Benchmark for C3H2K2O5 (P21/c)

Volume
- calculated, r2SCAN+rVV10: 12.61 Å³/atom
- expt.: 13.12 Å³/atom (295 K, diffraction)